PET-OMat-S (machine-learned potential) run on rhombohedral RuNi3Cu3Al intermetallic (R3m) finished: mean atomic volume = 12 Å³ per atom
OFR2 run on tetragonal FePt3 intermetallic (P4/mmm) finished: mean atomic volume = 14 Å³ per atom [measured: FePt3 (Pm-3m): volume 14.42 Å³/atom (diffraction)]